Calculations on B3 BeS (-2% (111) biaxial strain) with HSE yield a calculated electronic band gap of 4.00 eV. In the lab, unstrained BeS (F-43m) shows a band gap of 5.5 eV.
With EAM (force field), we obtain for Zr3Mo in Immm, No. 71 a frequency of the lowest Γ-point optical mode (negative values denote imaginary frequencies) of -68.88 cm-1.
Calculations on LaCo2Al in R-3m, No. 166 with HSE yield a density of electronic states g(E) within roughly 0.2 eV on either side of the Fermi level of 0.489 states/eV per atom, a spin polarization near the Fermi level of -23.36 % and a largest atomic spin magnetic moment of 2.005 Bohr magnetons.
With HSE06+BSE, we obtain for ordered Mg0.8Zn0.2O in I4/m, No. 87 a RI at 589 nm (incl. excitons) of 1.885.
Calculations on orthorhombic HgO (-1% (001) biaxial strain) with HSE06+D3 (remark: without LO-TO splitting) yield a highest Γ-point phonon frequency of 616 cm-1.
Calculations on YCuTe2O8 in P-1, No. 2 with SOGGA yield a ΔE_f of -1.47 eV/atom.
With r²SCAN, we obtain for Ba3SSe2 in P-3m1, No. 164 a V/N of 35.4 Å3/atom.
Calculations on CsRbCd2Bi2 in P4mm with optB88-vdW (remark: doubtful: it includes the strain energy of another functional's geometry) yield a ΔE_f of -0.38 eV/atom.
Calculations on PdSnBi2 in Cmmm, No. 65 with GGA-PBEsol yield a Θ_D (elastic) of 115.8 K.
Calculations on Na3AgI3Br in Pm-3m with r²SCAN yield a frequency of the lowest Γ-point optical mode (negative values denote imaginary frequencies) of 25.02 cm-1, an average high-frequency dielectric constant of 3.837, a static refractive index n(0) averaged over directions of 1.959 and a birefringence Δn (n_e − n_o) of 0.000.
Calculations on PdSi in P4/nmm, No. 129 with r²SCAN yield a density of electronic states g(E) within roughly 0.2 eV on either side of the Fermi level of 0.229 states/eV per atom, a mean Fermi velocity ⟨v_F⟩ of 7.401 10⁵ m/s, a shear modulus (VRH average) of 60.28 GPa, an E_Hill of 161.1 GPa, a single-crystal elastic constant C11 of 184.4 GPa and a single-crystal elastic constant C12 of 154.2 GPa.
Calculations on Mg2Si2PSbAs2 in C2, No. 5 ((001) plane strained biaxially by +3%, remaining dimensions unchanged) with HSE yield a calculated electronic band gap of 1.55 eV.
Calculations on Nb4Au in I4/m, No. 87 with HSE yield a frequency of the lowest Γ-point optical mode (negative values denote imaginary frequencies) of 108.5 cm-1.
Calculations on Cu4SiGeSe6 in Cm, No. 8 with DFT-LDA yield a V/N of 20.4 Å3/atom.
With EAM (force field), we obtain for NiCu4 in I4/m (+2.4% biaxial strain in the (001) plane) a frequency of the lowest Γ-point optical mode (negative values denote imaginary frequencies) of 146.2 cm-1.
Calculations on K2Li2SnTe4 in C222 with r²SCAN (remark: without LO-TO splitting) yield a highest Γ-point phonon frequency of 325 cm-1.
With PET-OMat-S+D3(BJ) (machine-learned potential), we obtain for AlGeSe in R-3m, No. 166 (remark: without LO-TO splitting) a highest Γ-point phonon frequency of 409 cm-1.
With DFT-LDA, we obtain for MgCu2Sn in P4/mmm, No. 123 a density of electronic states g(E) within roughly 0.2 eV on either side of the Fermi level of 0.293 states/eV per atom.
With rVV10, we obtain for ZrNb2ReS8 in P3m1 (-1.6% biaxial strain in the (0001) plane) a calculated electronic band gap of 0.00 eV.
With BEEF-vdW, we obtain for MnTe2 in P-3m1, No. 164 (constrained to the VTe2 lattice) (remark: doubtful: it relaxed to a cell whose proportions differ from the given one's by over 8%; without LO-TO splitting) a highest Γ-point phonon frequency of 236 cm-1. In experiments on unstrained MnTe2 (Pa-3), the highest zone-centre phonon is 183 cm⁻¹ (single crystal, polarised Raman scattering).
Calculations on Sc6NiPd2Zn3 in Cmmm, No. 65 with r²SCAN yield a polycrystalline longitudinal sound velocity of 5.276 km s⁻¹, a polycrystalline transverse sound velocity of 2.841 km s⁻¹ and a Θ_D (elastic) of 361.6 K.
Calculations on Ca3In2As4 in C2/m with r²SCAN yield a max. Γ phonon freq. (computed cell) of 231.8 cm-1.
Calculations on RePt8 in I4/mmm with r²SCAN+SOC yield a ΔE_f of -0.03 eV/atom.
With LAK, we obtain for Ni2CuSn in P63/mmc, No. 194 a density of electronic states g(E) within roughly 0.2 eV on either side of the Fermi level of 0.636 states/eV per atom.